Computed values

formula  symmetry  system  method  remark  net moment [μB per atom]  expt.
Cd3MnS2Se2  R-3m  -  N12  -  0.60  -
Fe-Ga compound FeGa  #221  -  PBEsol+SOC  -  0.35  -
ScCo2Ga4  I4/mmm  at 8 GPa  DFT-r2SCAN  -  0.13  -
Fe-Mn-Pt-Ni compound FeMnPt₃Ni  #99  under an applied pressure of 6 GPa  DFT-r2SCAN  not the ground state  1.45  -
LiPt4Ni2Pd2  Imm2  -  DFT-HSE06  -  0.41  -
rubidium titanium fluoride (Rb₂TiF₅)  #123  -  DFT-r2SCAN  -  0.12  -
manganese monosulfide  #36  -  DFT-PBEsol  -  0.00  -
uranium cobalt germanide (UCoGe)  #194  -  DFT-PBEsol  -  0.53  UCoGe (Pnma): net moment 0.02 μB/atom (extrapolated to 0 K, at 2 K and above, by SQUID magnetometry, on an annealed single crystal)
MnSO4  Cmcm  +1.5% shear strain between [010] and [100]  DFT-PBEsol  -  0.83  -
Y-Ru-Li compound YRu₂Li₃  #191  -  PBEsol+SOC  -  0.11  -
Co-Fe-Pt-Ni compound Co₂Fe₂PtNi₃  #107  -  DFT (LDA)  -  1.36  -
Eu-Ca-Sn compound EuCa₂Sn₄  #71  -  DFT-HSE06  -  1.01  -
magnesium rhenium sulfide (MgReS₄)  #65  -  PBEsol+SOC  -  0.11  -
Co-Pd-In compound CoPd₄In₅  #123  -  BEEF-vdW  -  0.07  -
W₄VS₆Se₄  #156  -  DFT (LDA)  -  0.02  -
cobalt iron arsenide (CoFeAs)  #216  -  WC  -  0.39  -
nickel lead fluoride (NiPbF₆)  #148  -  PBEsol+SOC  -  0.25  -
iron iodide (FeI₄)  #121  -  rVV10  -  0.80  -
RbCrTeO6  P312  at 5 GPa  PBEsol0  -  0.11  -
LiNbO3-type MnTiO₃  -  under an applied pressure of 10 GPa  DFT-HSE06  -  0.00  -
magnesium vanadium oxide (MgV₂O₅)  #63  uniaxial [001] strain of -1.2%  vdW-DF-cx  -  0.25  -
thallium nickel aluminum fluoride (TlNiAlF₆)  #149  biaxially strained by +3.6% in the (0001) plane, cell otherwise fixed  mBJ  -  0.22  -
barium calcium ruthenium selenide (Ba₂CaRuSe₆)  #87  biaxially strained by +2.4% in the (001) plane, cell otherwise fixed  DFT-HSE06  -  0.00  -
Cd-Mn-Pt compound Cd₅MnPt₆  #71  -  DFT-PBEsol  -  0.37  -